LiCuTe2 (Pmm2, orthorhombic) | r2SCAN+rVV10 | heat of formation -0.34 eV per atom
HoH2 (holmium dihydride) (Fm-3m, cubic) | DFT (r2SCAN) | V/N 11.3 Å³/atom; vs experimental value: volume 11.48 Å³/atom (diffraction)
monazite-type lanthanum orthoarsenate, window: 700 1400 | DFT (r2SCAN) | dominant Raman peak position (700–1400 cm⁻¹ window) 851 1/cm | scattering efficiency S of the strongest band at Raman shifts from 700 to 1400 cm⁻¹ 165.6 10⁻⁹ per cm and steradian | Raman efficiency summed over all non-longitudinal modes between 700 and 1400 cm⁻¹ 284.1 10⁻⁹ per cm and steradian | area of the dominant Raman band in the 700–1400 cm⁻¹ window normalised to the whole-spectrum area 27 % | highest Γ-point phonon frequency without LO–TO splitting 866 1/cm
ZnAl (P4/nmm, tetragonal) | DFT (r2SCAN) | room-temperature resistivity 4.0 micro-ohm cm
KPtSi (Pnma, orthorhombic) | r2SCAN+rVV10 | calculated bandgap 0.00 eV
NbS2Cl2 (C2/m) | r2SCAN+D3 | heat of formation -1.26 eV per atom
Na2ThTi3O9 (P21/c, monoclinic) | DFT (r2SCAN) | calculated bandgap 2.80 eV
ScAsTe (P4/nmm, tetragonal) | r2SCAN+rVV10 | volumetric mass density 6.22 g/cc | decomposition energy ΔE_d (compound minus competing phases) 40 meV atom⁻¹ | cohesive energy of the solid 4.38 eV per atom | total DOS at the Fermi energy 0.31 per eV per atom
Li7Lu3Ir2 (P4/mmm, tetragonal) | DFT (r2SCAN) | V/N 20.9 Å³/atom
rock-salt sodium fluoride | hybrid DFT (HSE06) | calculated lowest direct bandgap 8.64 eV; vs experimental value: band gap 11.6 eV (NaCl structure)
BaAg2Au2Sb2 (R-3m, rhombohedral) | DFT (r2SCAN) | V/N 24.6 Å³/atom
Tl2IBr (P4/mmm) | r2SCAN+rVV10 | heat of formation -0.83 eV per atom
HgTaS2 (P63/mmc, hexagonal) | DFT (PBEsol) | heat of formation -0.84 eV per atom
KAg (Fm-3m, cubic) | r2SCAN+rVV10 | volumetric mass density 3.10 g/cc | cohesive energy of the solid 1.75 eV per atom
BSeBr (Pnma, orthorhombic) | r2SCAN+rVV10 | V/N 25.7 Å³/atom
PtRhO4 (Cmmm) | DFT (r2SCAN) (remark: the magnetic order is undecided) | maximum atomic magnetic moment μ_max 0.32 Bohr magnetons | μ_0M_s 0.16 T | modulus of the electron spin polarization P(E_F) 50 % | energy by which FM order is favored over the best competing order 0.1 meV per magnetic atom
RbBiS2 (R-3m, rhombohedral) | r2SCAN, of the electrons alone, at long wavelengths | birefringence δ 0.722
NaHgAs (Pbcm, orthorhombic) | r2SCAN+rVV10 | V/N 25.7 Å³/atom
NaGe6As6 (C2/m) | DFT (r2SCAN) | V/N 24.1 Å³/atom
KBa4Nb3S12 (P-1, triclinic) | r2SCAN+rVV10 | volumetric mass density 3.35 g/cc | cohesive energy of the solid 5.07 eV per atom
SrIr2As2 (I4/mmm, tetragonal) | DFT (r2SCAN) | total magnetic moment per atom 0.00 μB per atom
AgLaOTe (P4/nmm, tetragonal), gap: HSE06, wavelength: 589, thickness: 500 | PBE with independent particles and HSE06's gap, where absorption reaches 1 per μm | E(α = 1 μm⁻¹) 2.41 eV
RaGaReN4 (I-4, tetragonal) | DFT (PBEsol) | total magnetic moment per atom 0.00 μB per atom
TlAl3(BO3)4 (R32) | hybrid DFT (HSE06) | calculated lowest direct bandgap 3.40 eV
K3GeClF6 (P63mc, hexagonal) | DD-r2SCANH with spin-orbit coupling | calculated bandgap 8.05 eV
BaMg2Si2 (I4/mmm, tetragonal) | r2SCAN+rVV10 | volumetric mass density 3.40 g/cc | decomposition energy ΔE_d (compound minus competing phases) -11 meV atom⁻¹ | cohesive energy of the solid 3.52 eV per atom | total DOS at the Fermi energy 0.15 per eV per atom
TlCuThTe3 (Cmcm, orthorhombic) | r2SCAN+rVV10 | total magnetic moment per atom 0.00 μB per atom
AlOBr (aluminum oxide bromide) (Pca21, orthorhombic) | hybrid DFT (HSE06) | calculated lowest direct bandgap 4.38 eV
MgPd2Sn2 (Pmmn) | DFT (r2SCAN) | heat of formation -0.55 eV per atom
CaAl2Si2-type BaCd2As2, start: r²SCAN | GW (G0W0@r2SCAN) | calculated bandgap 1.01 eV; vs experimental value: band gap 0.73 eV (powder, photoluminescence)
Chevrel-phase BaMo6S8, wavelength: 555, thickness: 200 | DFT (r2SCAN) | optical reflectance for 555 nm light 43 % | localised surface plasmon Q factor (−ε_1/ε_2) for 555 nm light 0.00 | L* 71 | a* value -5 | b* 2 | C*_ab 5
RbAuC4 (Pmma) | r2SCAN+rVV10 | heat of formation -0.08 eV per atom